Calculated properties

rubidium lanthanum fluoride (RbLaF4) in R-3m, (11-20) facet, 6.2 Å film; DFT-LDA; mean distance to the nearest neighbour: 2.354 Å; distance between the film's outermost nuclei: 4.615 Å; shortest distance between two atoms: 2.223 Å
intermetallic AlCu in R-3m, (11-20) facet, 9.6 Å film; DFT (PBE); work function: 4.30 eV
ordered Ga0.8Al0.2P in Cm, neutral native P interstitial (P(i)), 30-atom cell, from the pure elements; DFT-LDA (remark: doubtful: it includes the strain energy of another functional's geometry); formation energy: 2.77 eV
tungsten iron cobalt phosphide (WFeCo2P2) in Pmn2_1, (100) facet, 7.2 Å film; DFT (PBEsol); work function: 4.87 eV
lead zirconium titanium oxide (Pb2ZrTiO6) in Amm2; HSEsol; calculated smallest direct gap: 3.196 eV
FeB-type TiSi in Pnma, (001) surface, 10.0 Å film; PET-OMAD-S (machine-learned potential); surface energy: 2.48 J/m2
B2CSe in R3m, substitutional P on the Se site (P(Se)), 1 in 7; DFT (PBE); lattice constant a: 2.936 Å; mean distance from the doped site to its 3 nearest neighbours: 1.912 Å; change in volume per atom: -2.236 %
MgO in F-43m, (110) surface, 9.6 Å film; HSE06@PBE; calculated smallest direct gap: 4.808 eV; vs expt.: bulk MgO (Fm-3m): band gap 7.8 eV
Mo3SSe4Te in Cm; DFT-LDA (remark: doubtful: it includes the strain energy of another functional's geometry); formation energy: -0.70 eV/atom
W3TaS7Se in P3m1, neutral S-on-W antisite (S(W)) (site 1 of 3), 36-atom cell; rev-vdW-DF2; density of states within about 0.4 eV of the Fermi level: 0.266 states/eV per atom
GaInPAs in Pm, (010) facet, 18.3 Å film; WC; electron affinity: 4.10 eV
Si3Ge in P3m1; DFT (PBE); energy of mixing from Si and Ge in the P63/mmc structure: 18.81 meV/atom
copper chromium aluminum telluride (CuCr4AlTe8) in I-4m2, substitutional Br on the Te site (Br(Te)) (next to 1 Al and 3 Cr), 1 in 16; DFT (PBE) (remark: doubtful: the moment doesn't fit the electron count, so bands are partly filled on this k-mesh); calculated gap between filled and empty levels: 0.000 eV
Cd3SeTe2 in I-4m2, (100) facet, 4.5 Å film; AM05; ionization energy: 5.29 eV
K6Cl5Br in C2/m, S substituting for Cl (site 1 of 3), 10% S; DFT (PBE); net spin moment of the cell: 1 μB; largest spin moment on one atom: 0.759 μB
ordered Mg0.75Zn0.25O in P4/mmm, (110) facet, 10.6 Å film; DFT-LDA; electron affinity: 2.67 eV
Mg2Zn2CdO5 in Cm; DFT (PBEsol); mean electron effective mass: 0.21 m_e
manganese iron aluminum fluoride (MnFeAl2F10) in C2/m; r2SCAN+rVV10; net magnetic moment: 0.64 μB/atom
lanthanum yttrium niobium oxide (LaY5Nb2O14) in C2/m; PBE0@PBE; calculated band gap: 5.58 eV
TiSiC2 in P3m1; DFT (PBE) (remark: doubtful); static dielectric constant: 22.1
GeS2 in P3221, (10-10) surface, 11.5 Å film; HSE06 hybrid DFT; electron affinity: 3.83 eV
β-Si3N4, (0001) facet, 4.4 Å film; PBEsol+D3; ionization energy: 5.85 eV
Si2GeO6 in C222; RPBE (remark: doubtful: it includes the strain energy of another functional's geometry); energy of mixing from SiO2 and GeO2 in the P6422 structure: 9.803 meV/atom
BeGeAs2 in R3m; DFT (PBEsol); lowest optical phonon at the zone centre (negative if imaginary): 70.01 cm⁻¹
L11 NiCu in R-3m; DFT (PBEsol); mean Fermi velocity: 3.545 10⁵ m/s; largest spin moment on one atom: 0.165 μB
silver indium selenide (AgInSe2) in P3m1, (11-20) facet, 8.6 Å film; DFT (PBEsol); surface energy: 0.18 J/m2
rubidium aluminum hafnium sulfide (RbAlHf2S6) in P4/mmm; DFT-LDA; volume: 24.0 Å³/atom
ZnCdSeTe in P3m1; DFT (PBEsol); volume: 28.1 Å³/atom
monoclinic NbAlO4, (001) facet, 12.4 Å film; DFT (PBE); ionization energy: 6.83 eV
Fe2CoAg in Pmmm, (110) surface, 4.3 Å film; DFT (PBE); work function: 4.49 eV
FeCo2Pd2 in C2/m, (001) surface, 10.4 Å film; DFT (PBEsol); density of states within about 0.2 eV of the Fermi level: 0.964 states/eV per atom; spin polarisation near the Fermi level: -70.45 %; largest spin moment on one atom: 2.827 μB
Pd, (110) facet, 8.4 Å film; DFT-LDA; density of states within about 0.2 eV of the Fermi level: 2.469 states/eV per atom